Computed values

| formula | space group | case | method | remark | result | experimental value |
|---|---|---|---|---|---|---|
| Nb₆InMg | P-4m2, no. 115 | 2 + 2 superlattice | GGA-PBEsol | - | density 8.058 g/cm³; mean distance to the nearest neighbour 2.660 Å; lattice constant a 5.254 Å; lattice constant c 10.40 Å; mean distance from Mg to its 12 nearest neighbours 2.915 Å; mean distance from In to its 12 nearest neighbours 2.939 Å | - |
| PdPtSi₂ | Pmc2₁, no. 26 | - | GGA-PBE | - | density 9.753 g/cm³; mean distance to the nearest neighbour 2.446 Å; lattice constant a 3.558 Å; lattice constant b 6.086 Å; lattice constant c 5.625 Å; mean distance from Pd to its 10 nearest neighbours 2.688 Å | - |
| TlScSeS | P2₁/m, no. 11 | 2 + 2 superlattice | GGA-PBEsol | - | density 6.348 g/cm³; mean distance to the nearest neighbour 2.737 Å; lattice constant a 8.644 Å; lattice constant b 3.817 Å; lattice constant c 11.61 Å; β of the conventional cell 100.2 ° | - |
| Li2Al2P2IBr | P3m1 | 2 + 2 superlattice | GGA-PBEsol | - | density 2.793 g/cm³; mean distance to the nearest neighbour 2.397 Å; lattice constant a 4.224 Å; lattice constant c 25.90 Å; mean distance from I to its 4 nearest neighbours 2.943 Å; mean distance from Br to its 4 nearest neighbours 2.794 Å | - |
| WZ AlAs | - | - | GGA-PBEsol | - | density 3.685 g/cm³; mean distance to the nearest neighbour 2.459 Å; lattice constant a 4.011 Å; lattice constant c 6.593 Å; mean distance from As to its 4 nearest neighbours 2.461 Å | AlAs (zincblende, F-43m): density 3.76 g/cm³ (calculated from lattice parameter) |
| BiLiCs₂ | Cmcm, no. 63 | - | GGA-PBE | - | density 4.249 g/cm³; mean distance to the nearest neighbour 3.394 Å; lattice constant a 11.96 Å; lattice constant b 9.059 Å; lattice constant c 6.950 Å; mean distance from Li to its 2 nearest neighbours 2.778 Å | - |
| InAlB₄P₄As₂ | P-4m2, no. 115 | 2 + 2 superlattice | GGA-PBEsol | - | density 4.081 g/cm³; mean distance to the nearest neighbour 2.098 Å; lattice constant a 3.466 Å; lattice constant c 31.09 Å; mean distance from In to its 4 nearest neighbours 2.471 Å; mean distance from Al to its 4 nearest neighbours 2.314 Å | - |
| ScGdO₃ | P-3m1, no. 164 | 4 + 4 superlattice | GGA-PBE | - | density 6.477 g/cm³; mean distance to the nearest neighbour 2.225 Å; lattice constant a 3.587 Å; lattice constant c 23.03 Å; mean distance from Gd to its 7 nearest neighbours 2.390 Å; mean distance from Sc to its 7 nearest neighbours 2.274 Å | ScGdO3 (perovskite, Pnma): density 6.638 g/cm³ (from unit-cell volume) |
| AgAl | Pbcm, no. 57 | 2 + 2 superlattice | r²SCAN | - | density 6.855 g/cm³; mean distance to the nearest neighbour 2.706 Å; lattice constant a 5.509 Å; lattice constant b 4.948 Å; lattice constant c 9.586 Å; mean distance from Ag to its 12 nearest neighbours 2.865 Å | - |
| Zn₂Hg₂Cd₂Se₃S₃ | Pc, no. 7 | 2 + 2 superlattice | GGA-PBEsol | - | density 6.103 g/cm³; mean distance to the nearest neighbour 2.465 Å; lattice constant a 10.16 Å; lattice constant b 8.221 Å; lattice constant c 7.104 Å; β of the conventional cell 90.03 ° | - |
| Sr6SnGeO2 | P4/mmm | 1 + 1 superlattice | GGA-PBEsol | - | density 4.843 g/cm³; mean distance to the nearest neighbour 2.729 Å; lattice constant a 7.138 Å; lattice constant c 5.042 Å; mean distance from Sn to its 12 nearest neighbours 3.583 Å; mean distance from Ge to its 12 nearest neighbours 3.553 Å | - |
| FeBiO₃ | R3c, no. 161 | - | GGA-PBEsol | not the ground state | density 9.022 g/cm³; mean distance to the nearest neighbour 2.030 Å; lattice constant a 5.459 Å; lattice constant c 13.38 Å; mean distance from Fe to its 6 nearest neighbours 1.964 Å | density 8.31 g/cm³ (polycrystal, pycnometer), a = 5.58, c = 13.9 Å (rhombohedral R3c perovskite, 298 K, hexagonal axes) |
| orthorhombic SiSe₂ | - | - | r²SCAN+D3(BJ) | - | density 3.682 g/cm³; mean distance to the nearest neighbour 2.281 Å; lattice constant a 5.944 Å; lattice constant b 9.669 Å; lattice constant c 5.839 Å; mean distance from Se to its 2 nearest neighbours 2.281 Å | density 3.65 g/cm³, a = 6.003 Å (quoted from Pearson's Handbook, on the paper's own axes) |
| MgCuBe₄ | F-43m, no. 216 | - | GGA-PBE | - | density 3.367 g/cm³; mean distance to the nearest neighbour 2.322 Å; lattice constant a 6.253 Å; mean distance from Mg to its 16 nearest neighbours 2.623 Å | - |
| Zn₂MgCdSe₂S₂ | P3m1, no. 156 | 4 + 4 superlattice | GGA-PBEsol | - | density 4.412 g/cm³; mean distance to the nearest neighbour 2.420 Å; lattice constant a 4.012 Å; lattice constant c 26.43 Å; mean distance from S to its 4 nearest neighbours 2.431 Å; mean distance from Se to its 4 nearest neighbours 2.503 Å | - |
| HfVCN | P4/mmm | - | GGA-PBEsol | doubtful | density 10.16 g/cm³; mean distance to the nearest neighbour 2.141 Å; lattice constant a 3.123 Å; lattice constant c 4.283 Å; mean distance from Hf to its 6 nearest neighbours 2.186 Å | - |